Crystal & Symmetry & Case & Theory & Remark & Result & observed \\
\hline
Au$_2$CuSr$_3$As$_3$ & No. 63 & - & r²SCAN+rVV10 & - & formation energy from the elements -1.0 eV/atom & - \\
MgNa$_2$H$_4$ & No. 55 & - & r2SCAN meta-GGA & - & net magnetization 0.0 Bohr magnetons per atom & - \\
Ga$_3$Ta$_5$ & No. 140 & - & GGA-PBE & - & calculated electronic band gap 0.0 eV & - \\
LaKS$_2$ & No. 166 & - & HSEsol & - & net magnetization 0.0 Bohr magnetons per atom & - \\
CaCo2P2 & I4/mmm & - & r2SCAN meta-GGA & - & volumetric mass density 5.20 g/cm³; E$_{hull}$ (compound itself excluded from the hull) -42 meV per atom; E$_{coh}$ 4.52 eV/atom; electronic density of states at the Fermi level N(E$_F$) 0.44 per eV per atom & - \\
NbBe4Al & Cmmm & - & r2SCAN meta-GGA & - & volumetric mass density 4.00 g/cm³; E$_{hull}$ (compound itself excluded from the hull) 130 meV per atom; E$_{coh}$ 4.36 eV/atom; electronic density of states at the Fermi level N(E$_F$) 0.28 per eV per atom & - \\
Nb$_4$Li$_3$O$_8$ & No. 10 & no spin & GGA-PBE & - & volumetric mass density 5.45 g/cm³; E$_{coh}$ 6.24 eV/atom; electronic density of states at the Fermi level N(E$_F$) 0.13 per eV per atom & - \\
Zr$_2$Br$_3$Cl$_3$ & No. 189 & - & r²SCAN+rVV10 & - & volumetric mass density 3.80 g/cm³; E$_{hull}$ (compound itself excluded from the hull) 1 meV per atom & - \\
SnZnYb$_2$LiSb & No. 156 & no spin & r2SCAN meta-GGA & - & bulk modulus 49 GPa & - \\
Mn$_6$Pb$_6$O$_{19}$ & No. 166 & - & r²SCAN+U & - & volumetric mass density 7.79 g/cm³; electronic density of states at the Fermi level N(E$_F$) 0.187 per eV per atom & - \\
OsKF$_6$ & No. 148 & - & GGA-PBE & - & net magnetization 0.0 Bohr magnetons per atom & - \\
PdICl & Pc & - & r²SCAN+rVV10 & - & mean atomic volume 27 A^3/atom & - \\
Sn$_4$Rh & No. 59 & - & GGA-PBE & - & net magnetization 0.0 Bohr magnetons per atom & - \\
AlMnO$_3$ & No. 33 & - & r2SCAN meta-GGA & the magnetic order is undecided & maximum on-site magnetic moment 3.33 μB; J$_s$ 0.94 T; magnetic energy difference ΔE = E$_{other}$ − E$_{FM}$ (lowest-energy other order) 1 meV per magnetic atom & - \\
Ag2ICl & R-3m & - & r²SCAN+rVV10 & - & net magnetization 0.0 Bohr magnetons per atom & - \\
Fe4RuRh3 & P4/mmm & - & r2SCAN meta-GGA & - & maximum on-site magnetic moment 3.47 μB; magnitude of the spin polarization at the Fermi level 53 %; magnetic energy difference ΔE = E$_{other}$ − E$_{FM}$ (lowest-energy other order) 23 meV per magnetic atom & - \\
Sr2SeS & R-3m & - & HSEsol & - & formation energy from the elements -2.3 eV/atom & - \\
Cs$_4$OI$_2$ & No. 139 & - & GGA-PBE & - & calculated electronic band gap 1.0 eV & - \\
Nb$_6$Ti$_2$Zr & No. 164 & - & GGA-PBE & - & mean atomic volume 18 A^3/atom & - \\
Na3BiS3 & R3c & - & GGA-PBE & - & net magnetization 0.0 Bohr magnetons per atom & - \\
TaTiLuO$_6$ & No. 9 & - & GGA-PBE & - & calculated electronic band gap 3.3 eV & - \\
OsNiPa & No. 74 & - & r2SCAN meta-GGA & - & volumetric mass density 16.34 g/cm³; E$_{hull}$ (compound itself excluded from the hull) 17 meV per atom; E$_{coh}$ 6.78 eV/atom; electronic density of states at the Fermi level N(E$_F$) 0.93 per eV per atom & - \\
Mo$_4$Cu$_3$Te$_8$Br$_3$ & No. 146 & - & r2SCAN meta-GGA & - & bulk modulus 44 GPa & - \\
Tl$_2$GeTeO$_6$ & No. 146 & - & HSE06 hybrid DFT & - & calculated E$_g$^dir 3.29 eV & - \\
YbScAs & I4/mmm & - & r2SCAN meta-GGA & - & formation energy from the elements -1.1 eV/atom & - \\
Ir$_7$Hf$_4$Si$_6$ & No. 229 & - & GGA-PBE & - & formation energy from the elements -1.0 eV/atom & - \\
AlRbS$_2$ & No. 15 & - & r²SCAN+rVV10 & - & formation energy from the elements -1.5 eV/atom & - \\
β-Li$_3$PO$_4$ & - & - & r2SCAN meta-GGA & - & volumetric mass density 2.51 g/cm³; E$_{hull}$ (compound itself excluded from the hull) -151 meV per atom; E$_{coh}$ 5.02 eV/atom & density 2.48 g/cm³ (lithiophosphate, X-ray) \\
HfLaN$_3$ & No. 59 & - & HSE06 hybrid DFT & - & calculated E$_g$^dir 1.89 eV; volumetric mass density 8.24 g/cm³ & - \\
α-GaCuO$_2$ & - & - & HSE06 hybrid DFT & - & calculated electronic band gap 2.5 eV & band gap 2.55 eV (powder, optical absorption) \\
Be$_2$MnB$_2$ & No. 71 & - & r2SCAN meta-GGA & - & calculated electronic band gap 0.0 eV & - \\
IrLiF$_6$ & No. 148 & - & GGA-PBE & - & volumetric mass density 4.61 g/cm³; E$_{hull}$ (compound itself excluded from the hull) -29 meV per atom; E$_{coh}$ 3.90 eV/atom; electronic density of states at the Fermi level N(E$_F$) 1.20 per eV per atom & - \\